DFT results

PBEsol+D3 predicts that Zn4SSeTe2 (P-42m, tetragonal) has a volume of 24.1 Å³ per atom.
GGA-PBEsol predicts that BaPdSiGe2 (I4mm, tetragonal) (under biaxial strain of +2% in the (100) plane) has a volume of 20.9 Å³ per atom.
GGA-PBEsol predicts that LiLuC2O6 (R-3) has a volume of 10.4 Å³ per atom.
GGA-PBEsol gives Ta2NbRu (P4/mmm, tetragonal) (under biaxial strain of -0.75% in the (100) plane) a volume of 16.2 Å³ per atom.
r²SCAN predicts that TaNbW10 (P-1, triclinic) has a volume of 16.2 Å³ per atom.
HSE gives MgZn5S4Te2 (Cm, monoclinic) a volume of 23.3 Å³ per atom.
PET-MAD-S 1.6 (machine-learned potential) predicts that cotunnite HfO2 (under biaxial strain of +1.2% in the (001) plane) has a volume of 10.1 Å³ per atom. In the lab, unstrained HfO2 (P21/c) shows a volume of 11.53 Å³/atom (diffraction).
r²SCAN predicts that MgSc2Ti (P4/mmm) has a volume of 22.1 Å³ per atom.
r²SCAN gives Ti2SiC (P4/mmm, tetragonal) (+0.5% uniaxial deformation along [100]) a volume of 13.3 Å³ per atom.
HSE gives Ta5Cr (C2/m) a volume of 17.1 Å³ per atom.
DFT-LDA predicts that MgScNO (P4/mmm, tetragonal) has a volume of 10.1 Å³ per atom.
PET-OMat-S+D3(BJ) (machine-learned potential) predicts that BiS2 (P21, monoclinic) has a volume of 23.1 Å³ per atom.